Computed values

Calculations on ZrTi3S8 (space group R-3m) (at 1.5 GPa) with LDA yield a V/N of 18.4 Å³/atom.
With vdW-DF3-opt2, we obtain for YAuIn5 (space group P4/mmm) a V/N of 24.4 Å³/atom.
Calculations on Pd4Si (space group Cmmm) with HSE03 yield a V/N of 15.1 Å³/atom.
With SOGGA, we obtain for Ba2CuAgC (space group P4/mmm) a V/N of 24.5 Å³/atom.
When WP2 (Cmc21) is measured, the volume is 14.64 Å³/atom (diffraction). With MS-B86bl, we obtain for tungsten diphosphide (WP2) (space group Cmc21) a V/N of 14.6 Å³/atom.
Calculations on CaMg2H6 (space group P4/mmm) with r2SCAN yield a V/N of 11.7 Å³/atom.
Calculations on PdAg3 (space group I4/mmm) with LDA yield a V/N of 15.5 Å³/atom.
Calculations on MgAgAsO4 (space group Cmcm) with vdW-DF-cx yield a V/N of 12.2 Å³/atom.
As measured, PdGe (Pnma) at ambient pressure has a volume of 15.75 Å³/atom (diffraction). Calculations on palladium monogermanide (PdGe) (space group P213) (pressurized to 15 GPa) with optB88-vdW yield a V/N of 15.1 Å³/atom.
Experiment gives unstrained Na (Im-3m) a volume of 39.49 Å³/atom (293 K, diffraction). With PBEsol, we obtain for elemental sodium (Na) (space group Im-3m) ((111) plane strained biaxially by -0.75%) (remark: doubtful: the k-mesh, or the interpolation on it, may be too coarse) a V/N of 36.0 Å³/atom.
With MS0, we obtain for Cs2KCl3 (space group P-3m1) a V/N of 39.1 Å³/atom.
With LDA, we obtain for ScPt7 (space group Fm-3m) a V/N of 15.0 Å³/atom.